Computed values

CoPdPt2 in P4/mmm by r²SCAN → lattice constant a 2.717 Å, c 7.700 Å
lead tetraborate in Pmn21 by HSE06 → lattice constant a 10.86 Å, b-axis lattice constant 4.456 Å, c 4.244 Å; vs observed: a = 10.86, b = 4.463, c = 4.251 Å (293 K, diffraction, on the paper's own axes)